{"compound": "LaAlS2", "space_group": "P21/m", "method": "PBEsol", "atomic volume [A^3/atom]": 20.7}
{"compound": "CuAlO2", "space_group": "#12", "method": "r2SCAN", "atomic volume [A^3/atom]": 9.9, "measured": "CuAlO2 (R-3m): volume 10.04 Å³/atom (diffraction)"}
{"compound": "LaInAl2N4", "space_group": "#82", "method": "PBEsol", "atomic volume [A^3/atom]": 13.7}
{"compound": "Al2NP", "space_group": "#156", "system": "external pressure of 7.5 GPa", "method": "PET-OMat-S (machine-learned potential)", "atomic volume [A^3/atom]": 14.3}
{"compound": "Al2BPAs2", "space_group": "#156", "system": "external pressure of 9 GPa", "method": "PET-MAD-S 1.6 (machine-learned potential)", "atomic volume [A^3/atom]": 17.5}
{"compound": "BaZnTe2O7", "space_group": "#40", "method": "HSE06", "atomic volume [A^3/atom]": 14.3, "measured": "volume 14.12 Å³/atom (296 K, diffraction)"}
{"compound": "PtNi2Co3", "space_group": "#123", "method": "PBEsol", "atomic volume [A^3/atom]": 11.4}
{"compound": "δ-TaNO", "system": "ε_biax = -4.5% in the (001) plane", "method": "MS0", "atomic volume [A^3/atom]": 12.8, "measured": "unstrained TaNO (P21/c): volume 10.76 Å³/atom (diffraction)"}
{"compound": "Ti3NbAl4", "space_group": "#12", "method": "r2SCAN+SOC", "atomic volume [A^3/atom]": 16.2}
{"compound": "Ag3Pt4Zn", "space_group": "I4/mmm", "method": "optPBE-vdW", "atomic volume [A^3/atom]": 16.3}
{"compound": "Sr4GeSI2", "space_group": "#10", "method": "PBEsol", "atomic volume [A^3/atom]": 33.9}
{"compound": "chalcopyrite AgTlSe2", "space_group": "I-42d", "system": "-0.75% biaxial strain in the (100) plane", "method": "CAM-B3LYP", "atomic volume [A^3/atom]": 29.4, "measured": "unstrained AgTlSe2 (P-31m): volume 28.01 Å³/atom (diffraction)"}